r2SCAN meta-GGA predicts that BaPdS2O8 [C2/m, #12] has an ε(0) of 7.
r2SCAN meta-GGA gives ZnBaP2O7 [P-1, #2] an ε(0) of 9.
r2SCAN meta-GGA gives LaSnF7 [P21/c] an ε(0) of 7.
r2SCAN meta-GGA gives orthorhombic Pr2SiO4Te an ε(0) of 20.
r2SCAN and r2SCAN+rVV10 predicts that spinel CdY2S4 has an ε(0) of 13.
r2SCAN meta-GGA predicts that In3O3N [R-3m, #166] has an ε(0) of 13.
r2SCAN and r2SCAN+rVV10 predicts that InScSe3 [Cmc21, #36] has an ε(0) of 18.
r2SCAN meta-GGA gives AlRhZrMg [F-43m, #216] an ε(0) of 39.
r2SCAN and HSE06 predicts that Rb2RuO4 [Pnma] (remark: has imaginary modes) has an ε(0) of 10.
r2SCAN+rVV10 and HSE06 predicts that MnSnS4 [P2/m] has an ε(0) of 16.
r2SCAN meta-GGA gives BeMgSi2P4 [I-4, #82] an ε(0) of 10.
r2SCAN meta-GGA gives HfSiO4 [I41/amd, #141] an ε(0) of 12. In experiments on HfSiO4 (I41/amd), the static permittivity is 9.71 (powder, LCR meter at 1 MHz).
r2SCAN meta-GGA predicts that Cd3O2Cl2 [P21/c, #14] has an ε(0) of 12.
r2SCAN meta-GGA predicts that Ba3NaSbO6 [R-3c, #167] has an ε(0) of 14.
r2SCAN and r2SCAN+rVV10 predicts that skippenite (Bi2TeSe2) [R-3m] has an ε(0) of 73.
r2SCAN and HSE06 gives PuO2 [Fm-3m] an ε(0) of 18.
r2SCAN meta-GGA gives Au2SrO4 [I41/a, #88] an ε(0) of 10.
r2SCAN and r2SCAN+rVV10 gives ScCuTe2 [R3m, #160] an ε(0) of 20.
r2SCAN meta-GGA gives InAuS2 [R-3m, #166] an ε(0) of 11.
r2SCAN meta-GGA gives CaTiB2O6 [R-3, #148] an ε(0) of 14.
r2SCAN meta-GGA predicts that Zn4Tm8Ba5O21 [I4/m, #87] has an ε(0) of 18.
r2SCAN meta-GGA gives MgSO4 [Cmcm, #63] an ε(0) of 6. Experimentally, MgSO4 (phase not stated) has a static permittivity of 8.2 (at 1.6 MHz).
r2SCAN+U and HSE06 gives WAlSr2O6 [I4/mmm, #139] an ε(0) of 22.
r2SCAN meta-GGA gives CaN2H4 [P21/c, #14] an ε(0) of 8.